Computed values

GaFeBi$_2$O$_6$ [No. 1]; r2SCAN+U; mean linear CTE at 300 K (r2SCAN+U, full QHA) 2.1 ×10⁻⁶ K⁻¹; absolute ratio of negative- to positive-Grüneisen mode contributions to thermal expansion at 300 K, calculated with r²SCAN+U 64 %
Sc$_2$O [No. 166]; r2SCAN+rVV10; volume 15.4 Å^3/atom
Nd2RuC4 [Ibam]; r2SCAN, from the optical spectrum; free-carrier plasma energy 2.12 eV
Bi$_2$TlO$_6$ [No. 136]; hybrid DFT (HSE06); net magnetization 0.00 μB/atom
NbCuK$_2$Se$_4$ [No. 70]; hybrid DFT (HSE06); calculated energy gap 2.53 eV
ZnLa$_2$O$_4$ [No. 62], (210)-oriented surface; DFT (r2SCAN); valence band maximum below the vacuum level 4.94 eV
In$_2$CdGeAs$_4$ [No. 121], (211)-oriented surface; r2SCAN+rVV10; E$_{surf}$ 0.77 J m-2
ZnHf$_2$ [No. 139], (103)-oriented surface; DFT (r2SCAN); E$_{surf}$ 1.91 J m-2
Pb$_2$ZnHgSb$_4$ [No. 82]; HSE06 with spin-orbit coupling; smallest energy separation ΔE between E$_F$ and a Weyl or Dirac crossing with the HSE06 hybrid functional 0.25 eV; k-space distance between the Weyl points nearest E$_F$ (HSE06) 0.023 Å⁻¹; minimum HSE06 gap on a sphere enclosing the nearest Weyl or Dirac point 0.002 eV; log10 of the conduction electron concentration in cm⁻³ at 300 K (HSE06) 20.1
Mo$_4$Ta [No. 139]; the Boltzmann equation for a metal (r2SCAN, scaled by Ziman's formula, with PBEsol's spin-orbit correction); phonon-limited resistivity at 77 K from the Ziman formula (r2SCAN, including any spin-orbit correction) 0.61 μΩ-cm
Sr3Ga2As4 [C2/c], gap: own, wavelength: 1550, thickness: 500; r2SCAN with independent particles and r2SCANh's gap; polarization anisotropy of the absorption onset 0.56 eV; abs. coeff. (1550 nm) 0.00 per μm; photovoltaic efficiency limit for an absorber thickness of 500 nm 20.6 %; high-frequency dielectric constant ε$_∞$ in the independent-particle approximation 8.82
GaSiO$_3$ [No. 162], temperature: 300, grain: 20; Boltzmann equation in PET-MAD, on a structure that the potential relaxed and DFT didn't; proportion of lattice thermal conductivity due to interband phonon tunnelling at 300 K (Boltzmann transport, machine-learned interatomic potential) 2.00 %; relative contribution of four-phonon processes to the scattering of heat-carrying modes at 300 K, from the Boltzmann transport equation with a machine-learned potential 3.0 %; cutoff MFP giving half of the total lattice thermal conductivity at 300 K by the BTE with a machine-learned force field 186.0 nm; aa component of the lattice thermal conductivity tensor at 300 K (phonon Boltzmann equation, ML interatomic potential) 26.01 W/(m K); lattice thermal conductivity along the b axis at 300 K from the Boltzmann transport equation with a machine-learning potential 26.01 W/(m K); lattice thermal conductivity κ$_L$ in the c direction at 300 K from the phonon BTE with a machine learning interatomic potential 27.20 W/(m K)
Ra$_2$Ge [No. 225]; DFT (r2SCAN); compression modulus 20 GPa
Ga$_2$BaSiS$_6$ [No. 1]; DD-r2SCANH with spin-orbit coupling; DD-r²SCANH direct–fundamental gap difference E$_g$,dir − E$_g$ 0.14 eV
Ga$_4$AuNi [No. 123], (102)-oriented surface, no spin; DFT (r2SCAN); work function φ 4.36 eV
AlGaZnS$_4$ [No. 82]; DFT (r2SCAN); D$_{calc}$ 3.29 g/cc; formation energy with respect to competing phases 3 meV per atom; E$_{coh}$ per atom 3.86 eV/atom
ZrTiN2 [P4/mmm]; r2SCAN, from the optical spectrum; free-carrier plasma energy 7.73 eV
zinc gallium oxide (ZnGa$_2$O$_4$) [No. 227], temperature: 300; Boltzmann equation in PET-OMat, on a structure that the potential relaxed and DFT didn't; proportion of lattice thermal conductivity due to interband phonon tunnelling at 300 K (Boltzmann transport, machine-learned interatomic potential) 3.86 %; relative contribution of four-phonon processes to the scattering of heat-carrying modes at 300 K, from the Boltzmann transport equation with a machine-learned potential 3.7 %; cutoff MFP giving half of the total lattice thermal conductivity at 300 K by the BTE with a machine-learned force field 110.6 nm; aa component of the lattice thermal conductivity tensor at 300 K (phonon Boltzmann equation, ML interatomic potential) 18.57 W/(m K); lattice thermal conductivity along the b axis at 300 K from the Boltzmann transport equation with a machine-learning potential 18.57 W/(m K); lattice thermal conductivity κ$_L$ in the c direction at 300 K from the phonon BTE with a machine learning interatomic potential 18.57 W/(m K) [experiment: thermal conductivity = 22.1 W/(m K) (single crystal, 295 K, laser flash diffusivity), thermal conductivity = 22.1 W/(m K) (spinel, single crystal, 298 K)]
Sn$_2$Ca$_3$O$_7$ [No. 36]; r2SCAN with the gap of HSE06, with independent particles; film extinction coefficient at 193 nm 0.32; film refractive index at 193 nm 2.21
V$_2$ScO$_6$ [No. 8]; hybrid DFT (HSE06) (remark: without scattering by spins); lattice thermal conductivity κ$_a$ at 300 K (Boltzmann transport, HSE06 hybrid functional) 2.38 W/(m K); κ$_L$ along b at 300 K (BTE, HSE06) 3.06 W/(m K); κ$_L$ along c at 300 K (HSE06, phonon BTE) 3.09 W/(m K); Tr(κ$_L$)/3 of the isotope-pure crystal at 300 K from the phonon Boltzmann equation with HSE06 2.77 W/(m K); κ$_L$ along the highest-κ$_L$ direction (BTE, HSE06, 300 K) 3.49 W/(m K)
Ti3Fe5P4 [Pm]; DFT (r2SCAN); compression modulus 171 GPa
YPSe$_4$ [No. 2]; r2SCAN+rVV10; aa component of the lattice thermal conductivity tensor at 300 K (BTE with r2SCAN force constants) 2.25 W/(m K); κ$_{ph}$(300 K) parallel to b from the Peierls–Boltzmann equation at the r²SCAN level 1.79 W/(m K); phonon thermal conductivity along the c axis at 300 K from r2SCAN Boltzmann transport calculations 0.68 W/(m K); r2SCAN BTE mean free path Λ$_{50}$ at 50% thermal conductivity accumulation at 300 K 27.0 nm; isotropic average of the lattice thermal conductivity tensor at 300 K without isotopic disorder (phonon Boltzmann equation, r2SCAN meta-GGA) 1.60 W/(m K); 4-phonon to total scattering rate ratio for heat-carrying modes (phonon BTE, r2SCAN, 300 K) 7.2 %
dicalcium cuprate (Ca$_2$CuO$_3$) [No. 71]; HSE06, on the structure from r2SCAN+U; electronic dielectric constant 4.15
PtTe [No. 166]; Ziman's formula (on r2SCAN's electron-phonon coupling, with PBEsol's spin-orbit correction); relative increase in electron-phonon resistivity with temperature at 300 K in r²SCAN (spin-orbit correction included, if any) 0.347 % per K
MoHfN$_2$ [No. 62]; Boltzmann equation in r2SCAN (remark: without scattering by electrons; metallic, and in good metals electrons carry most of the heat; the lattice part leaves out scattering by electrons, so may be too high); ratio of maximum to minimum directional lattice thermal conductivity at 300 K from the Boltzmann transport equation with the r2SCAN functional 2.31; lowest directional κ$_L$ at 300 K (r2SCAN, phonon BTE) 9.59 W/(m K); average κ$_L$ (r2SCAN, 300 K) 13.84 W/(m K)
MnTm$_6$Pb$_2$S$_{14}$ [No. 143]; DFT (r2SCAN) (remark: 4f moments left out; the magnetic order is undecided); maximum local moment m$_{max}$ 4.22 μB; magnetic polarization J 0.12 T; magnetic energy difference ΔE = E$_{other}$ − E$_{FM}$ (lowest-energy other order) -3 meV per magnetic atom
TiCrAs2 [P-3m1]; r2SCAN, with independent particles; film extinction coefficient at 365 nm 2.25; film refractive index at 365 nm 2.82
Pd$_3$MnGe$_2$ [No. 26], (110)-oriented surface; DFT (r2SCAN); work function φ 4.30 eV
TiSc$_2$N$_3$ [No. 164]; phonons alone in PBEsol, at 300 K; electron mean free path at 300 K 8.5 nm
La$_3$NS$_3$ [No. 62]; hybrid DFT (HSE06); calculated energy gap 2.22 eV
Nb$_3$S$_2$ [No. 139]; DFT (r2SCAN); formation energy from the elements -0.87 eV/atom
ZnCu$_3$Sc$_4$ [No. 123]; DFT (r2SCAN); D$_{calc}$ 5.21 g/cc; formation energy with respect to competing phases 1 meV per atom; DOS at E$_F$ 0.61 per eV per atom